According to r2SCAN, SrCr2Se4 (Imma, no. 74) has a maximum local moment m_max of 3.07 μB, a μ_0M_s of 0.42 T and an energy of the lowest non-ferromagnetic order relative to the ferromagnetic state of 31 meV per magnetic atom.

At the r2SCAN level, ordered Ni2Ge0.5Si0.5 (P2_1/m, no. 11) (NSP calculation) shows an atomic volume of 11.1 Å³ per atom.

According to optB86b-vdW, PtS2 (P6_3mc, no. 186) has a theoretical density of 7.45 g cm⁻³ and an energy relative to competing phases of 8 meV per atom. In the lab, PtS2 (P-3m1) shows a density of 7.66 g/cm³ (298 K).

According to HSE06, NaTlF4 (Cmmm) has a calculated E_gap of 4.67 eV.

At the PBE level, Ga2SeS (R3m) shows a calculated E_gap of 1.63 eV.

At the r²SCAN+rVV10 level, KHf2Se6 (Immm, no. 71) shows an E_f of -1.31 eV/atom.

At the PBE level, NdAsS (Pnma, no. 62) shows an E_f of -1.58 eV/atom.

At the PBE level, Hf3N4 (R-3, no. 148) shows an atomic volume of 17.8 Å³ per atom. In experiments on Hf3N4 (I-43d), the volume is 10.75 Å³/atom (diffraction).

According to r²SCAN+rVV10, KAgPdBr6 (P2_1, no. 4) has a calculated E_gap of 0.81 eV.

At the PBE level, WMo2Rh6Zn (P2_1/m, no. 11) shows an E_f of -0.22 eV/atom.

At the DD-r²SCANH with spin-orbit coupling level, KTP-type KGeO(PO4) shows a calculated E_gap of 7.94 eV.

According to PBE, TmHfPd4Sn2 (R-3m, no. 166) has an atomic volume of 18.7 Å³ per atom.

At the r²SCAN+rVV10 level, KCuTe (P63/mmc) shows a theoretical density of 4.56 g cm⁻³ and a cohesive energy per atom of 3.21 eV/atom.

At the r²SCAN+U level, FeBrCl (I-4, no. 82) shows an E_f of -1.02 eV/atom.

According to r2SCAN, K2CuPtO4 (Cmmm, no. 65) has an atomic volume of 13.7 Å³ per atom.

At the r2SCAN level, Fe2P2O7 (P-1, no. 2) shows a maximum local moment m_max of 3.36 μB, a μ_0M_s of 0.00 T and an energy of the lowest non-ferromagnetic order relative to the ferromagnetic state of -6 meV per magnetic atom.

According to r²SCAN+rVV10, Cd3AsI3 (Pmm2, no. 25) has a magnetic moment per atom of 0.00 μB per atom.

At the r2SCAN level, TiMnCo4Si2 (R-3m, no. 166) shows a theoretical density of 7.26 g cm⁻³, an energy relative to competing phases of 4 meV per atom, a cohesive energy per atom of 5.10 eV/atom and a N(EF) of 0.21 per eV per atom.

According to r2SCAN, PbVO(BO3) (Pnma, no. 62) has a theoretical density of 6.25 g cm⁻³, an energy relative to competing phases of 5 meV per atom and a cohesive energy per atom of 5.86 eV/atom.

According to r2SCAN, K2SnO3 (Cmcm, no. 63) has an atomic volume of 17.6 Å³ per atom. Experiment gives K2SnO3 (Pnma) a volume of 17.66 Å³/atom (diffraction).

According to r2SCAN, Sr2CrO3 (Immm, no. 71) has a theoretical density of 5.16 g cm⁻³ and a cohesive energy per atom of 5.29 eV/atom.

At the r2SCAN level, Na7Mn2Cl8F3 (R-3m, no. 166) shows an atomic volume of 20.4 Å³ per atom.

According to PBE, Tl2PtF6 (P-3m1) has an atomic volume of 18.1 Å³ per atom.

At the HSE06+D3 level, LiSbBr4 (P2/m, no. 10) shows a magnetic moment per atom of 0.00 μB per atom.